First-principles data

LaGa3O6 (space group #62)
functional: DFT (r2SCAN)
calculated band gap: 3.3 eV

LiYVO4 (space group Cmcm)
functional: hybrid DFT (HSE06)
calculated band gap: 3.0 eV

YSbSe4 (space group #11)
functional: r2SCAN+rVV10
calculated band gap: 0.9 eV

LiLa4MoTc2O12 (space group P-1)
functional: hybrid DFT (HSE06)
calculated band gap: 1.9 eV

GdFeO3-type lanthanum vanadite
functional: r2SCAN+U
calculated band gap: 1.4 eV
measured: optical gap = 1.0 eV (perovskite, approximate value)

Cu3FeSc3RhO9 (space group #156)
functional: r2SCAN+U
calculated band gap: 0.9 eV

ThAg2P2 (space group P-3m1)
functional: hybrid DFT (HSE06)
calculated band gap: 1.4 eV

CuAuS (space group #63)
functional: hybrid DFT (HSE06)
calculated band gap: 0.7 eV

TiGeNbTe4 (space group #160)
functional: r2SCAN+rVV10
calculated band gap: 0.0 eV

Mn7Fe16O32 (space group P-1)
functional: hybrid DFT (HSE06)
calculated band gap: 1.8 eV

CaSeO4 (calcium selenate) (space group #63)
functional: hybrid DFT (HSE06)
calculated band gap: 5.9 eV

YMgFe2 (space group #194)
functional: DFT (r2SCAN)
calculated band gap: 0.0 eV

α-Fe2O3 (space group R-3c)
functional: r2SCANh
calculated band gap: 2.9 eV
measured: band gap = 2.2 eV (hematite, direct)

Sr2Hf7O16 (space group #148)
functional: hybrid DFT (HSE06)
calculated band gap: 6.2 eV

PtSiSb2 (space group P21/c)
functional: r2SCAN+rVV10
calculated band gap: 0.0 eV

Y6ZnGe2S14 (space group #143)
functional: GW (G0W0 from r2SCAN)
calculated band gap: 3.5 eV

ScAlNb2Te6 (space group #164)
functional: HSE06+D3
calculated band gap: 0.5 eV

Al2GeO5 (space group #63)
functional: hybrid DFT (HSE06)
calculated band gap: 6.1 eV

Cu2V2O7 (space group P-1)
functional: r2SCAN+U
calculated band gap: 2.0 eV
measured: Cu2V2O7 (phase not stated): band gap = 2.2 eV (sonication-assisted sol-gel sample)

BiCu3SnS4 (space group Pm)
functional: r2SCAN+rVV10
calculated band gap: 0.0 eV

Ti2Au5As2 (space group #11)
functional: r2SCAN+rVV10
calculated band gap: 0.0 eV

LiCa3RuO6 (space group R-3c)
functional: hybrid DFT (HSE06)
calculated band gap: 2.9 eV

TiSO4 (space group #1)
functional: r2SCAN+U+rVV10
calculated band gap: 0.9 eV

YMnScAlO6 (space group P31m)
functional: hybrid DFT (HSE06)
calculated band gap: 2.7 eV

KNiO2 (space group #12)
functional: r2SCANh
calculated band gap: 2.4 eV

Ca2SnS4 (space group #82)
functional: TASK
calculated band gap: 3.5 eV
measured: Ca2SnS4 (orthorhombic): band gap = 2.32 eV

FeAlRh2O6 (space group #146)
functional: r2SCAN+U
calculated band gap: 1.3 eV

Sc5C3As (space group #63)
functional: DFT (r2SCAN)
calculated band gap: 0.0 eV

VAs (space group P63/mmc)
functional: DFT (r2SCAN)
calculated band gap: 0.0 eV
measured: VAs (Pnma): band gap = 0 eV (metallic, no gap)

Ba3Ru2P4 (space group #2)
functional: DFT (r2SCAN)
calculated band gap: 0.0 eV

Ca3RuCu2 (space group #193)
functional: DFT (r2SCAN)
calculated band gap: 0.0 eV

MgB2C6 (space group #14)
functional: hybrid DFT (HSE06)
calculated band gap: 0.5 eV